First-principles data

HSE06 fit to orders run on rhombohedral bismuth ferrite, transition: Néel finished: mean-field T_N from exchange constants fitted to magnetic orderings in HSE06 = 717 K, paramagnetic Curie temperature θ_p by energy-mapping analysis with HSE06 = -805 K, spin-wave bandwidth (HSE06, total-energy mapping) = 75 meV, magnon speed from a fit to HSE06 energies of magnetic configurations = 26.2 km/s; vs experiment: highest magnon energy 72.5 meV (at 5 K, by inelastic neutron scattering, on co-aligned single crystals)
HSE06 fit to orders run on Sr3Fe2O5 (space group Immm), transition: Néel finished: mean-field T_N from exchange constants fitted to magnetic orderings in HSE06 = 410 K, paramagnetic Curie temperature θ_p by energy-mapping analysis with HSE06 = -404 K, spin-wave bandwidth (HSE06, total-energy mapping) = 54 meV, magnon speed from a fit to HSE06 energies of magnetic configurations = 23.5 km/s
HSE06 fit to orders run on ErCrO3 (space group Pnma), transition: Néel finished: mean-field T_N from exchange constants fitted to magnetic orderings in HSE06 = 91 K, paramagnetic Curie temperature θ_p by energy-mapping analysis with HSE06 = -93 K, spin-wave bandwidth (HSE06, total-energy mapping) = 16 meV, magnon speed from a fit to HSE06 energies of magnetic configurations = 5.7 km/s
HSE06 fit to orders run on V3MoO6 (space group R3), transition: Néel finished: mean-field T_N from exchange constants fitted to magnetic orderings in HSE06 = 474 K, paramagnetic Curie temperature θ_p by energy-mapping analysis with HSE06 = -454 K, spin-wave bandwidth (HSE06, total-energy mapping) = 147 meV, magnon speed from a fit to HSE06 energies of magnetic configurations = 16.2 km/s
HSE06 fit to orders run on TlPdF6 (space group P21/c), transition: Néel finished: mean-field T_N from exchange constants fitted to magnetic orderings in HSE06 = 17 K, paramagnetic Curie temperature θ_p by energy-mapping analysis with HSE06 = -13 K, spin-wave bandwidth (HSE06, total-energy mapping) = 10 meV, magnon speed from a fit to HSE06 energies of magnetic configurations = 5.9 km/s